Computed values

Calculations on B3 BeS with r2SCANh yield a theoretical minimum direct band gap of 6.88 eV.
Calculations on hexagonal Bi2Ge3O9 (P6_3/m) with PBEsol yield an incompressibility of 48 GPa.
Calculations on O'3-NaNiO2 with rev-vdW-DF2 yield a c33 of 195 GPa, a c44 of 67.6 GPa and a c66 of 79.9 GPa.
Calculations on bcc Fe (Im-3m) with r2SCAN+rVV10 yield an incompressibility of 182 GPa. Experiment gives Fe (Im-3m) a bulk modulus of 169.8 GPa (293 K, soft iron).
With G0W0 from HSE06, we obtain for trigonal Pd3P2S8 (P-3m1) (geometry from r2SCAN plus rVV10 nonlocal correlation) a theoretical VBM–CBM gap of 3.14 eV. As measured, it has an optical gap of 2.2 eV (trigonal, approximate).
With r2SCAN, we obtain for cubic CoS2 (Pa-3) a binding energy per atom relative to free atoms of 4.01 eV per atom.
Calculations on cubic EuF2 (Fm-3m) with PBE+D3 yield a site-resolved spin magnetic moment of Eu of 6.74 Bohr magnetons.
Calculations on zinc blende GaAs (F-43m) with PET-MAD (a learned potential that was trained on r2SCAN), at its own relaxed structure and not DFT's yield an average volume per atom of 22.8 A^3/atom. In the lab, it shows a volume of 22.59 Å³/atom (diffraction).
With HSEsol, we obtain for Tl-2212 (Tl2Ba2CaCu2O8) an E_f of -1.60 eV per atom.
With HSE06, corrected for spin-orbit coupling, we obtain for Bi4GeTe7 (P-3m1) a theoretical minimum direct band gap of 0.21 eV. As measured, it has a band gap of 0.17 eV (layered, alternating Bi2Te3 quintuple and GeBi2Te4 septuple layers, PbBi4Te7 type, single crystal, 23 K, ARPES).
Calculations on orthorhombic SiSe2 with PBE yield an average volume per atom of 37.0 A^3/atom. Experimentally, it has a volume of 28.28 Å³/atom (diffraction).
Calculations on EuCd2P2 (P-3m1) with HSE06+D3 yield a theoretical VBM–CBM gap of 0.96 eV. In experiments on it, the band gap is 1.23 eV (4 K, infrared transmission edge).